Simulation summary

Within MACE-MPA-0 (machine-learned potential), BeInAlTe2Se2 [C2] is found to have a cell volume per atom of 28 Å3/atom.
Cd5ZnSe3STe2 [Cm] was studied in rev-vdW-DF2 (remark: doubtful: the gap is so narrow that the bands may be inverted), where its direction-averaged hole mass m_h (harmonic mean) equals 0.121 m0.
CaAlSi [P4/nmm] was studied in DFT-HSE06 (remark: doubtful: it includes the strain energy of another functional's geometry), where its enthalpy of formation equals -0.3 eV per atom.
Within AM05, SrLaAgGe [F-43m] (remark: doubtful) is found to have a N(E) within ~0.2 eV of E_F of 0.422 states/eV per atom and an average band velocity magnitude at E_F of 3.348 10⁵ m/s.
SrMg2As2 [P-3m1] was studied in DFT-r2SCAN, where its lattice thermal conductivity at room temperature, averaged over x, y and z equals 8.463 W m⁻¹ K⁻¹, its κ_lat ⊥ c at room temperature equals 8.702 W m⁻¹ K⁻¹, its κ_L,c(300 K) equals 7.984 W m⁻¹ K⁻¹ and its average lattice thermal conductivity of the isotopically pure crystal at room temperature equals 8.574 W m⁻¹ K⁻¹.
Within MACE-MPA-0 (machine-learned potential), TiAg2Al [Fm-3m] (remark: without LO-TO splitting) is found to have a highest-frequency Γ mode without LO–TO splitting of 235 cm⁻¹.
Within DFT-PBEsol, K2ScInCl6 [R-3] is found to have an average electronic part of the relative permittivity of 3.349, a long-wavelength index of refraction (isotropic average) of 1.830 and a linear birefringence (e-ray index minus o-ray index) of -0.032.
BeAu2I3Br [Cm] was studied in DFT (LDA) (remark: doubtful: it includes the strain energy of another functional's geometry), where its enthalpy of formation equals -0.5 eV per atom.
CaCd3O4 [Pm-3m] was studied in DFT-HSE06, where its calculated bandgap energy equals 1.2 eV.
Ba4Zn3AgGe4 [I-42m] was studied in HSEsol, where its N(E) within ~0.4 eV of E_F equals 0.287 states/eV per atom.
Within DFT-HSE06, Sr3Ga2SnSi [Imm2] (+2.25% shear strain between [001] and [100]) (remark: without LO-TO splitting) is found to have a highest-frequency Γ mode without LO–TO splitting of 276 cm⁻¹.
TiIrRuSn [I-4m2] was studied in r2SCAN+rVV10, where its calculated bandgap energy equals 0.0 eV.
Within DFT-r2SCAN, BaLa2Cu [P4mm] is found to have a cell volume per atom of 35 Å3/atom.
Within DFT-r2SCAN, antiperovskite La3AlC is found to have a cell volume per atom of 28 Å3/atom.
Within DFT-PBEsol, TiNbIn [I4mm] (on the lattice of HfNbIn) is found to have a resistivity–mean free path product in the basal plane of 10.19 10⁻¹⁶ Ω m² and a (ρλ)_c of 19.78 10⁻¹⁶ Ω m².
LuWO4 [P2/c] (+2.4% biaxial strain in the (010) plane) was studied in DFT-PBEsol, where its N(E) within ~0.4 eV of E_F equals 0.486 states/eV per atom, its E(ε) − E(0) equals 11.32 meV atom⁻¹ and its mean in-plane stress σ_∥ (positive = tensile) equals 6.361 GPa.
Within HSEsol, hcp silver (-2% biaxial strain in the (11-20) plane) is found to have a calculated bandgap energy of 0.0 eV. In experiments on unstrained Ag (Fm-3m), the band gap is 0 eV (a metal, no gap).
Within Stillinger-Weber (force field), ordered Cd0.2Hg0.8Se [I-4] (remark: without LO-TO splitting) is found to have a highest-frequency Γ mode without LO–TO splitting of 232 cm⁻¹.
Within r2SCAN+SOC, Ca3Zn2Ga [P4/mmm] (-1% biaxial strain in the (100) plane) is found to have a N(E) within ~0.2 eV of E_F of 0.479 states/eV per atom, an E(ε) − E(0) of 1.129 meV atom⁻¹ and a mean in-plane stress σ_∥ (positive = tensile) of -0.652 GPa.
Li2Ta3Nb3O16 [C2] was studied in DFT-PBEsol, where its electron effective mass m* equals 1.48 m0.
MnIn [Pm-3m] was studied in DFT-HSE06 (remark: not the ground state), where its calculated bandgap energy equals 0.0 eV.
Within HSE12s, In5AlN3P3 [P3m1] (+3.6% shear strain between [0001] and [1-100]) is found to have a N(E) within ~0.4 eV of E_F of 0.038 states/eV per atom, an E(ε) − E(0) of 2.790 meV atom⁻¹ and a tangential stress of 1.296 GPa.
PdAl2 [Fm-3m] was studied in WC, where its N(E) within ~0.2 eV of E_F equals 0.384 states/eV per atom and its average band velocity magnitude at E_F equals 10.63 10⁵ m/s.
Pt3Pd3Ag3CdIn2 [Cmm2] was studied in PET-OMat-S (machine-learned potential), where its cell volume per atom equals 17 Å3/atom.